HSE03 predicts that a (0001)-oriented surface of hexagonal-diamond germanium (P6₃/mmc) (13.2 Å film with H-terminated surfaces) has a calculated band gap of 0.62 eV.

PBEsol predicts that a (010)-oriented surface of CoNiCu (Imm2) (5.3 Å thin film) has a surface energy γ of 2.45 J/m^2.

Experiment gives SiO2 (amorphous) an ionisation energy of 9.4 eV. PBEsol predicts that a (0001)-oriented surface of α-quartz silicon dioxide (P3₂21) (7.3 Å thin film) has an ionisation energy of 8.51 eV.

As measured, the (110) surface of LaB6 (Pm-3m) has a work function of 2.5 eV (single crystal, (110) face, 298 K, clean, photoelectron spectroscopy). r2SCAN predicts that the (110) surface of LaB6 (Pm-3m) (8.8 Å film) has a work function of 4.95 eV.

MACE-MPA-0 (machine-learned potential) gives the (11-20) surface of ZnSiN2 (R3m) (4.6 Å film) a surface energy γ of 1.23 J/m^2.

r2SCAN gives a (100) slab of MnCoF₄ (film thickness ca. 10 Å, Miller indices {110} in the underlying tetragonal lattice, Cl substitution at the outermost F positions) a magnetization M of 1.33 μB/atom.

PET-OMat-S (machine-learned potential) predicts that a (110)-oriented surface of AuIn₂ (Fm3̄m) (11.6 Å thin film) has a surface energy γ of 0.50 J/m^2.

PBE+D3(BJ) gives a 2D form of MoSeTe (R3m) (1-layer slab) (remark: doubtful) an ionisation energy of 5.46 eV.

Experimentally, Ge2SSe (alloy, Pnma) has an ionisation energy of 5.6 eV (XPS). HSE06@PBE predicts that a 2D form of Ge₂SSe (Pm) (layer count 2) (remark: doubtful) has an ionisation energy of 5.06 eV.

PBE gives CeHf3O8 (Pm-3m) a V/N of 11.5 Å3/atom.

SCAN gives neutral antisite vanadium on the tantalum sublattice in TaNbVN₃ (P3m1) (24-atom cell, μi = μi(pure element)) (remark: doubtful: it includes the strain energy of another functional's geometry) an energy of formation of -0.21 eV.

PBEsol gives HfZr₂N₃ (I4/mmm) a DOS within ~0.2 eV of EF of 0.308 states/eV per atom, a VRH shear modulus G of 164.7 GPa, a Young's modulus (Voigt–Reuss–Hill average) of 412.1 GPa, an elastic constant C11 of 486.1 GPa, an elastic constant C12 of 226.5 GPa and an elastic constant C13 of 111.8 GPa.